DFT results

With GAM, we obtain for chalcopyrite AgInSe2 in I-42d, No. 122 (-3% [110] uniaxial strain) (remark: without LO-TO splitting) an ω_max(Γ) of 180 1/cm. When unstrained AgInSe2 (I-42d) is measured, the highest zone-centre phonon is 219 cm⁻¹ (single crystal, polarised far-infrared reflectivity at room temperature).